Simulation summary

When ordered Zr0.5Ti0.5Ge (P4/mmm) is calculated with DFT-LDA, the electronic density of states near the Fermi level (within about 0.2 eV) is 0.285 states/eV per atom, the Voigt–Reuss–Hill shear modulus is 41.09 GPa, the E_Hill is 111.1 GPa and the energy relative to the P-6m2 phase is 48.95 meV per atom. When Nb2Se5 (I4/mmm) (at 2 GPa) is calculated with LAK, the electronic density of states near the Fermi level (within about 0.2 eV) is 0.467 states/eV per atom. We ran DFT (PBEsol) on TiNbCuAl5 (P4/mmm) (biaxially strained by +2% in the (001) plane, cell otherwise fixed) and found that its electronic density of states near the Fermi level (within about 0.2 eV) is 0.797 states/eV per atom, its total energy per atom referenced to zero strain is 11.31 meV per atom and its average in-plane stress (tensile positive) is 5.722 GPa. When FeNiB2 (Pmn2_1) is calculated with WC (remark: doubtful), the electronic density of states near the Fermi level (within about 0.2 eV) is 0.373 states/eV per atom. When Sr2CoVO6 (P4/mmm) (at 4 GPa) is calculated with DFT (PBE), the electronic density of states near the Fermi level (within about 0.2 eV) is 0.406 states/eV per atom and the spin polarization near the Fermi level is -58.61 %. When LaAgSb2 (P4/nmm) is calculated with DFT-LDA (remark: doubtful), the electronic density of states near the Fermi level (within about 0.2 eV) is 0.260 states/eV per atom. We ran DFT (PBEsol) on gadolinium copper oxide (I4/mmm) (at the lattice parameters of Pr2CuO4) (remark: doubtful) and found that its electronic density of states near the Fermi level (within about 0.2 eV) is 0.126 states/eV per atom and its spin polarization near the Fermi level is 20.82 %. When PbZnH4 (P4/mmm) is calculated with AM05 (remark: doubtful: it relaxed to a cell whose proportions differ from the given one's by over 8%), the electronic density of states near the Fermi level (within about 0.2 eV) is 0.163 states/eV per atom. When ordered Na0.5Li0.5FeBi (P4mm) is calculated with MS2, the electronic density of states near the Fermi level (within about 0.2 eV) is 0.379 states/eV per atom and the largest on-site spin moment is 2.156 Bohr magnetons. When Cu3Au-type Pt3Sn is calculated with DFT (r2SCAN), the electronic density of states near the Fermi level (within about 0.2 eV) is 0.277 states/eV per atom and the average Fermi velocity is 3.223 10⁵ m/s. We ran DFT (PBE) on Mo2Ru5Co (Amm2) and found that its electronic density of states near the Fermi level (within about 0.2 eV) is 0.893 states/eV per atom. We ran DFT (PBEsol) on CoNi3 (R-3m) (under uniaxial strain of -0.5% in the [0001] direction) and found that its electronic density of states near the Fermi level (within about 0.2 eV) is 1.216 states/eV per atom, its average Fermi velocity is 2.979 10⁵ m/s, its spin polarization near the Fermi level is -73.67 %, its largest on-site spin moment is 1.734 Bohr magnetons, its total energy per atom referenced to zero strain is 0.429 meV per atom and its uniaxial stress (+ tensile, − compressive) is -2.031 GPa. In the lab, unstrained CoNi3 (alloy, Fm-3m) shows an ordered moment of 1.9 μB (for Co, neutron diffuse scattering). We ran DFT (PBEsol) on Na4Au3 (Cmmm) (biaxially strained by +1% in the (001) plane, cell otherwise fixed) and found that its electronic density of states near the Fermi level (within about 0.2 eV) is 0.264 states/eV per atom, its total energy per atom referenced to zero strain is 1.107 meV per atom and its average in-plane stress (tensile positive) is 0.896 GPa. We ran DFT-LDA on a two-dimensional structure of Au2Te2Se (at the lattice parameters of Bi2Te2Se) (remark: doubtful) and found that its electronic density of states near the Fermi level (within about 0.2 eV) is 0.584 states/eV per atom. We ran DFT (PBE) on TaAl (P-6m2) and found that its electronic density of states near the Fermi level (within about 0.2 eV) is 0.487 states/eV per atom, its average Fermi velocity is 5.861 10⁵ m/s, its Voigt–Reuss–Hill shear modulus is 92.57 GPa, its E_Hill is 231.6 GPa and its energy per atom referenced to the CuPt-type structure is -117.2 meV per atom. We ran DFT (PBEsol) on Nb2MoN3 (Immm) and found that its electronic density of states near the Fermi level (within about 0.2 eV) is 0.571 states/eV per atom. We ran DFT (r2SCAN) on RhSn (P213) (remark: doubtful) and found that its electronic density of states near the Fermi level (within about 0.2 eV) is 0.229 states/eV per atom. When a two-dimensional structure of TiSnSSe3 is calculated with DFT (PBEsol), the electronic density of states near the Fermi level (within about 0.2 eV) is 0.198 states/eV per atom. We ran DFT (r2SCAN) on metallic rhodium (Fm-3m) and found that its electronic density of states near the Fermi level (within about 0.2 eV) is 1.247 states/eV per atom, its average Fermi velocity is 6.343 10⁵ m/s, its Voigt–Reuss–Hill shear modulus is 161.2 GPa, its E_Hill is 406.1 GPa, its elastic stiffness coefficient c11 is 444.9 GPa and its elastic stiffness coefficient c12 is 199.9 GPa. Experiment gives Rh (Fm-3m) a shear modulus of 149.19 GPa (298 K, average of experimental values), a Young's modulus of 379 GPa (fcc), a C11 of 412.6 GPa (single crystal, 300 K) and a C12 of 193.5 GPa (single crystal, 300 K). We ran DFT-LDA on Ta6CN2 (C2/m) (under biaxial strain of +2.4% in the (001) plane) and found that its electronic density of states near the Fermi level (within about 0.2 eV) is 0.423 states/eV per atom. When CoPt3Ge2Si2 (Pm) (at the lattice parameters of CoNi3Ge2Si2) is calculated with DFT (PBEsol), the electronic density of states near the Fermi level (within about 0.2 eV) is 0.234 states/eV per atom. We ran DFT (r2SCAN) on PdCoOSe (R3m) (+0.75% uniaxial strain along [0001]) and found that its electronic density of states near the Fermi level (within about 0.2 eV) is 0.475 states/eV per atom and its average Fermi velocity is 2.728 10⁵ m/s. When TaWSe4 (P-6m2) is calculated with SCAN, the electronic density of states near the Fermi level (within about 0.2 eV) is 0.415 states/eV per atom. When FeMoPBi (Pm) is calculated with DFT (r2SCAN), the electronic density of states near the Fermi level (within about 0.2 eV) is 0.778 states/eV per atom, the spin polarization near the Fermi level is -10.85 % and the largest on-site spin moment is 2.192 Bohr magnetons.